crystal & symmetry & expt. & theory & result \\
\hline
Na4In3SbSe8 & R-3m & - & r²SCAN+rVV10 & energy above hull 13 meV/atom; cohesive energy 3.24 eV/atom; density 5.12 g/cm³; formation energy with spin-orbit coupling -0.932 eV/atom \\
C$_{10}$H$_{10}$Cl$_2$HgN$_6$O$_2$ & No. 2 & - & r²SCAN+rVV10 & electron density of states mass 9.2 m_e; effective density of conduction states at 300 K 7e+20 per cm³; distance to the next conduction band 0.00 eV; hole mass 2.5 m_e; hole density of states mass 4.5 m_e; effective density of valence states at 300 K 2.4e+20 per cm³ \\
mullite-type Bi$_2$Fe$_2$Ga$_2$O$_9$ & - & volume 13.39 Å³/atom (diffraction) & r²SCAN+U & volume 13 Å³ per atom \\
sulvanite-type Cu3TaS4 & P-43m & - & r2SCAN & electrons per atom (filled shells, Cu 3d) 9.7; band centre from the valence band top (filled shells, Cu 3d) -2.07 eV; electrons per atom (filled shells, Ta 5d) 4.0; electrons per atom (filled shells, S 3p) 4.6; band centre from the valence band top (filled shells, S 3p) -3.58 eV \\